Simulation summary

## WAu5 in Cmmm, no. 65
HSE06 results
lowest optical phonon at the zone centre (negative if imaginary): 58.05 cm⁻¹

## Na2HgSiSe4 in I-42m, no. 121
PET-OMat-S (machine-learned potential) results
lowest optical phonon at the zone centre (negative if imaginary): 31.22 cm⁻¹

## Ag2CdGeS4 in I-42m, no. 121, +1% uniaxial strain parallel to [100]
PBEsol results
lowest optical phonon at the zone centre (negative if imaginary): 35.60 cm⁻¹

## InGaAl4P6 in P3m1, no. 156, (0001) in-plane biaxial strain of -3%
r2SCAN results
lowest optical phonon at the zone centre (negative if imaginary): 46.51 cm⁻¹
mean electronic relative permittivity: 7.950
long-wavelength refractive index (mean over directions): 2.820
birefringence (extraordinary less ordinary index): 0.075

## Ca2CdIBr5 in Cm, no. 8
HSE06+D3(BJ) results
lowest optical phonon at the zone centre (negative if imaginary): 30.77 cm⁻¹

## ZnCd2Al3Bi3S3 in Cm, no. 8
r2SCAN results
lowest optical phonon at the zone centre (negative if imaginary): 41.74 cm⁻¹

## MgFePt2 in P4/mmm, +1% biaxial strain in the (001) plane
PBEsol results
lowest optical phonon at the zone centre (negative if imaginary): 83.49 cm⁻¹

## Fe2CoPtNi2 in P4mm, -2.4% biaxial strain in the (110) plane, other dimensions held
PBEsol results
lowest optical phonon at the zone centre (negative if imaginary): 89.02 cm⁻¹

## PdAuIn2 in P-3m1, no. 164, +3% (0001) biaxial strain, out-of-plane dimension fixed
HSE06 results
lowest optical phonon at the zone centre (negative if imaginary): 71.90 cm⁻¹

## D1a Ni4W
PET-OMat-S (machine-learned potential) results
lowest optical phonon at the zone centre (negative if imaginary): 169.4 cm⁻¹

## SrSn5 in P6/mmm, no. 191
HSE06 results
lowest optical phonon at the zone centre (negative if imaginary): 38.24 cm⁻¹

## hexagonal diamond silicon in P63/mmc, no. 194, +2% (11-20) biaxial strain, out-of-plane dimension fixed
spline MEAM (force field) results
lowest optical phonon at the zone centre (negative if imaginary): 166.5 cm⁻¹

## ZnHg4Se2Te3 in I-4m2
r2SCAN results
lowest optical phonon at the zone centre (negative if imaginary): 12.24 cm⁻¹

## Co2NiIn3 in C2/m, no. 12
PET-OMat-S (machine-learned potential) results
lowest optical phonon at the zone centre (negative if imaginary): 25.40 cm⁻¹

## Ag2TeI4 in I4/m, no. 87, (100) in-plane biaxial strain of +0.8%
MACE-MPA-0 (machine-learned potential) results
lowest optical phonon at the zone centre (negative if imaginary): 31.09 cm⁻¹

## Sb2SnSe5 in P1, no. 1, -2.4% (001) biaxial strain, out-of-plane dimension fixed
SevenNet-l3i5+D3(BJ) (machine-learned potential) results
lowest optical phonon at the zone centre (negative if imaginary): 24.38 cm⁻¹

## 2H-silicon carbide, shear strain of +3% between the [1-100] and [11-20] directions
r2SCAN+D4 results
lowest optical phonon at the zone centre (negative if imaginary): 268.3 cm⁻¹
mean electronic relative permittivity: 6.579
long-wavelength refractive index (mean over directions): 2.565
experiment: unstrained SiC (2H, P63mc): refractive index = 2.6686 (at 500 nm); unstrained SiC (P63mc): electronic permittivity = 6.84 (along c, long-wavelength limit of Cauchy fit to measured indices)

## MgLuAlO4 in Imma, -1% uniaxial strain along [010]
PBEsol results
lowest optical phonon at the zone centre (negative if imaginary): 69.40 cm⁻¹
mean electronic relative permittivity: 3.630
long-wavelength refractive index (mean over directions): 1.905

## cubic perovskite BaMoO3 in Pm-3m, -3% uniaxial strain along [111]
HSE12s+SOC results
lowest optical phonon at the zone centre (negative if imaginary): 143.7 cm⁻¹

## GaS (gallium(II) sulfide) in R-3m, no. 166, shear strain of +0.75% between the [11-20] and [0001] directions
HSE06+D3 results
lowest optical phonon at the zone centre (negative if imaginary): 74.62 cm⁻¹

## ordered Ca0.25Sr0.75S in P4/mmm, no. 123, (100) in-plane biaxial strain of -1.5%
r2SCAN results
lowest optical phonon at the zone centre (negative if imaginary): 63.11 cm⁻¹
mean electronic relative permittivity: 4.388
long-wavelength refractive index (mean over directions): 2.095

## K2AgIrCl6 in P-3m1, no. 164
r2SCAN results
lowest optical phonon at the zone centre (negative if imaginary): -28.64 cm⁻¹

## WIr2Ga in P4/mmm, no. 123
PET-OMat-S (machine-learned potential) results
lowest optical phonon at the zone centre (negative if imaginary): 93.15 cm⁻¹

## Ta7Cr in Cmmm, no. 65
HSE06 results
lowest optical phonon at the zone centre (negative if imaginary): 78.30 cm⁻¹

## Li2ZrI6 in R-3, no. 148
PET-OMAD-S+D3(BJ) (machine-learned potential) results
lowest optical phonon at the zone centre (negative if imaginary): 55.87 cm⁻¹

## Mg3V2O8 (magnesium orthovanadate) in Cmce, no. 64, +3.6% axial strain along [001] at fixed cross-section
r2SCAN results
lowest optical phonon at the zone centre (negative if imaginary): 140.8 cm⁻¹
mean electronic relative permittivity: 3.528
long-wavelength refractive index (mean over directions): 1.878

## FrLuS2 in P63/mmc, no. 194
PET-MAD-S 1.6+D3(BJ) (machine-learned potential) results
lowest optical phonon at the zone centre (negative if imaginary): 28.77 cm⁻¹

## TiSe in P-6m2
rVV10 results
lowest optical phonon at the zone centre (negative if imaginary): 242.7 cm⁻¹

## AgHg2AlTe4 in I-42m, no. 121, at 1.5 GPa
r2SCAN results
lowest optical phonon at the zone centre (negative if imaginary): 19.01 cm⁻¹

## LaSF (lanthanum fluorosulfide) in P63/mmc, no. 194
r2SCAN results
lowest optical phonon at the zone centre (negative if imaginary): 80.54 cm⁻¹
mean lattice thermal conductivity at 300 K: 4.383 W/(m K)
lattice thermal conductivity across the c axis at 300 K: 4.762 W/(m K)
lattice thermal conductivity along the c axis at 300 K: 3.624 W/(m K)
mean lattice thermal conductivity at 300 K with a single isotope of each element: 4.388 W/(m K)

## Rb2TlInBr4 in P2/m, no. 10
r2SCAN results
lowest optical phonon at the zone centre (negative if imaginary): 16.98 cm⁻¹
mean electronic relative permittivity: 3.308
long-wavelength refractive index (mean over directions): 1.819

## ZnAl2HfO6 in R3, no. 146
r2SCAN+D3(BJ)-ATM results
lowest optical phonon at the zone centre (negative if imaginary): 133.6 cm⁻¹
mean electronic relative permittivity: 3.828
long-wavelength refractive index (mean over directions): 1.957
birefringence (extraordinary less ordinary index): -0.064